Calculated properties

Compound	Symmetry	Theory	Result	expt.
triclinic K2SiC23N(PF6)F6	P1, no. 1	HSE06	theoretical smallest direct gap 0.34 eV	-
rhombohedral Ni3WO6	R3, no. 146	r²SCAN+U	theoretical smallest direct gap 2.80 eV	-
olivine MgMnSiO4	-	r²SCAN+U+rVV10	theoretical smallest direct gap 3.57 eV	-
Zn3O2Te	P1	r²SCAN+rVV10	theoretical smallest direct gap 0.36 eV	-
monoclinic CuPdCl4	P2_1/c, no. 14	r²SCAN+rVV10	theoretical smallest direct gap 0.39 eV	-
orthorhombic GaTiSbO6	Imm2, no. 44	r²SCAN+rVV10	theoretical smallest direct gap 2.19 eV	-
ilmenite-type MgSnO3	R-3, no. 148	HSE06	theoretical smallest direct gap 4.83 eV; bandgap calculated with spin–orbit coupling (SOC) 4.60 eV; crystallographic density D_x 5.64 g/cc; decomposition energy ΔE_d (compound minus competing phases) 15 meV atom⁻¹	MgSnO3 (phase not stated): optical gap = 3.38 eV (film, direct allowed, spray-deposited from 1:1 Mg:Sn solution, annealed at 500 C, Tauc plot)
tetragonal CaVO3	P4mm, no. 99	HSE06	theoretical smallest direct gap 3.05 eV; crystallographic density D_x 3.77 g/cc; decomposition energy ΔE_d (compound minus competing phases) 59 meV atom⁻¹	CaVO3 (perovskite type, Pnma): density = 4.291 g/cm³ (X-ray cell volume)
AgTiVO5	I4/mmm	r2SCAN	theoretical smallest direct gap 2.01 eV	-
CuScCr4S8	F-43m	HSE06	theoretical smallest direct gap 2.28 eV	-
Ca3Y2Sb4	P212121	r2SCAN	theoretical smallest direct gap 0.35 eV	-
orthorhombic Al2SiO5	Cmcm, no. 63	HSE06	theoretical smallest direct gap 7.71 eV; crystallographic density D_x 3.67 g/cc; decomposition energy ΔE_d (compound minus competing phases) 110 meV atom⁻¹	Al2SiO5 (Pnma): band gap = 9.1 eV (single crystal, XPS valence edge plus core-level electron energy loss onset); Al2SiO5 (andalusite, Pnnm): density = 3.1 g/cm³
monoclinic TiVO4	C2/m, no. 12	r²SCAN+U	theoretical smallest direct gap 1.28 eV	-
BaWF8	P4/nmm	r2SCAN	theoretical smallest direct gap 3.89 eV	-
orthorhombic Y2Cu2MgS5	Cmcm, no. 63	r²SCAN+rVV10	theoretical smallest direct gap 1.66 eV	-
tetragonal Ni2O(SO4)	I4_1/amd, no. 141	HSE06	theoretical smallest direct gap 4.37 eV; crystallographic density D_x 4.36 g/cc; decomposition energy ΔE_d (compound minus competing phases) 63 meV atom⁻¹	-